First-principles data

According to DFT (PBEsol), NbSn₂ (No. 139) has a volume per atom of 20.3 Å^3/atom. As measured, NbSn2 (Fddd) has a volume of 22.19 Å³/atom (diffraction). According to SevenNet-l3i5 (machine-learned potential), SrHfAu2 (P4/mmm) (on the lattice of SrHfPd2) has a lowest optical phonon frequency at Γ (imaginary shown as negative) of 59.62 cm^-1. At the DFT (PBEsol) level, GaAsS₃Se (No. 1) shows an aggregate shear-wave velocity V_S of 1.870 km/s and a θ_D^el of 213.9 K. According to DFT (PBEsol), MgPbZnSe₃ (No. 156) (remark: doubtful: the cell is unstable against strain in DFT) has an elastic stiffness c11 of 34.55 GPa, an elastic stiffness c12 of 59.36 GPa, an elastic stiffness c13 of 30.05 GPa, an elastic stiffness c33 of 79.16 GPa and an elastic stiffness c44 of -111.7 GPa. According to DFT (PBEsol), SrMgSbH (No. 156) has a θ_D^el of 260.7 K. According to DFT (r2SCAN), LaPdSiN (No. 129) has a volume per atom of 16.7 Å^3/atom. At the SG4 level, Bi₂TaNbO₈ (No. 5) shows a harmonic mean of the directional hole effective masses of 0.702 m0. According to DFT (PBEsol), Rb₂HgGeSe₄ (No. 121) has a formation energy per atom of -0.69 eV per atom. According to AM05, Ti (P6/mmm) has a volume per atom of 16.4 Å^3/atom. As measured, Ti (P63/mmc) has a volume of 17.64 Å³/atom (diffraction). At the DFT (LDA) level, Lu₂NO (No. 166) shows a formation energy per atom of -2.79 eV per atom. According to DFT (PBEsol), WPtNi (No. 107) has an orientation-averaged ρλ product of 7.217 10⁻¹⁶ Ω m², a resistivity–mean free path product in the basal plane of 6.396 10⁻¹⁶ Ω m², a ρλ along the c-axis of 9.710 10⁻¹⁶ Ω m², a VRH Poisson's ratio of 0.306, a longitudinal sound speed in the polycrystalline material of 5.015 km/s and an aggregate shear-wave velocity V_S of 2.650 km/s. At the DFT (PBEsol) level, FePdPt2 (P4/mmm) shows a formation energy per atom of -0.15 eV per atom.